DFT results

We ran SCAN0 on Al₆As₂P₃Sb [No. 156] (constrained to the Ga₆P₃As₂Sb lattice) and found that its calculated smallest direct gap is 2.112 eV. We ran WC on the rubidium lanthanum chloride Rb₃LaCl₆ [No. 148] and found that its formation energy is -2.33 eV per atom. We ran N12 on MgTiIrIn intermetallic [No. 216] and found that its bulk modulus is 140 GPa. When Cl₄F₂FrRu [No. 2] is calculated with r2SCAN (remark: not the ground state; doubtful), the mean electron effective mass is 1.34 electron masses. When HfRhPdSn intermetallic [No. 216] is calculated with SevenNet-0 (machine-learned potential), the lowest optical phonon at the zone centre (negative if imaginary) is 37.17 cm⁻¹. We ran WC on Au (+1.5% [111] uniaxial strain) (remark: doubtful: the k-mesh, or the interpolation on it, may be too coarse) and found that its volume is 17.4 Å³ per atom. When unstrained Au (Fm-3m) is measured, the volume is 16.96 Å³/atom (diffraction). We ran r2SCAN on the gold copper indium telluride AuCuIn₂Te₄ [No. 121] and found that its formation energy is -0.33 eV per atom. When C₂SiZr [No. 156] (at 7.5 GPa) is calculated with DSH, the calculated smallest direct gap is 1.307 eV. We ran r²SCAN+D4 on Be₄S₂Se₃Zn [No. 44] and found that its mean electron effective mass is 0.44 electron masses. When the indium scandium aluminum antimonide In₃ScAl₂Sb₆ [No. 25] is calculated with N12 (remark: doubtful), the mean electron effective mass is 0.38 electron masses. When YSi2NbO8 [I-4] is calculated with SCAN+rVV10, the hole mass (harmonic mean over directions) is 1.580 m_e. We ran PBEsol on the gallium aluminum nitride GaAl₂N₃ [No. 119] (under uniaxial strain of -4.5% in the [001] direction, other dimensions fixed) and found that its lowest optical phonon at the zone centre (negative if imaginary) is 217.0 cm⁻¹, its mean electronic relative permittivity is 4.897, its long-wavelength refractive index (mean over directions) is 2.213 and its birefringence (extraordinary less ordinary index) is 0.002. Experimentally, GaAl2N3 (alloy, P63mc) has a refractive index of 2.211 (film, along c, prism coupling at 632.8 nm).